formula; symmetry; system; method; remark; V/N [A^3/atom]; measured
TiNiPt5; P4/mmm; -; HSE12; -; 15.6; -
RbAlO2 (rubidium aluminate); I-42d; -; AM05; -; 15.7; RbAlO2 (Fd-3m): volume 15.47 Å³/atom (diffraction)
Ti2TaIr; P42/mmc; -; HSE06; -; 16.0; -
MoCdInF6; P312; -; WC; -; 17.9; -
NiO; R-3m; -1% uniaxial strain along [1-100]; r2SCAN; -; 9.0; unstrained NiO (Fm-3m): volume 9.12 Å³/atom (diffraction)
Au3TaSe4; P-43m; -; PBEsol; doubtful: two programs disagree under PBEsol; 27.1; -
zinc-blende gallium(III) phosphide; F-43m; -; PBEsol; -; 20.1; volume 20.24 Å³/atom (diffraction)
Ca3Ta2O8; R-3m; -; WC; -; 14.2; -
TiNbCo2NiAl; C2/m; -; HSE06; -; 12.8; -
VZn2Al; C2/m; -; r2SCAN; -; 13.7; -
Ru4NiPd3P4; P-43m; -; HSEsol; -; 13.4; -
CuNbO3; C2/m; under biaxial strain of -2% in the (001) plane; r2SCANh; -; 13.2; unstrained CuNbO3 (C2/m): volume 13.54 Å³/atom (diffraction)
In2Ga4AsP3Sb2; C2; -; HSE06; -; 25.2; -
TiRh5; Cmmm; -; PBEsol; -; 13.7; -
SrNiRuGe2; I-4m2; -; r2SCAN+rVV10; -; 18.3; -
Ca2RhNiZn; Imm2; P = 9 GPa; HSE06; -; 17.8; -
ordered TiPtAuIn0.5Al0.5; P-4m2; -; rMS-RPBEl; -; 16.5; -
Ba2SrRuO6; I4/m; under biaxial strain of -1.5% in the (001) plane; PET-OMat-S (machine-learned potential); not the ground state; 15.7; -
MgVSi; P4/nmm; P = 4 GPa; PBEsol; -; 15.4; -
ordered Hf1.5Zr0.25Ti0.25Pd; I4mm; -; HSE06; -; 19.1; -
BGaAl3As5; Imm2; -; SevenNet-0 (machine-learned potential); -; 21.4; -
Cd2SrWO6; C2/m; -; HSE06; -; 13.9; -
Ti3Ru2Ga; P4/mmm; -; MS-B86bl; -; 14.9; -
Ti6Nb2VZn3; Cmmm; -; PET-OMat-S (machine-learned potential); -; 16.4; -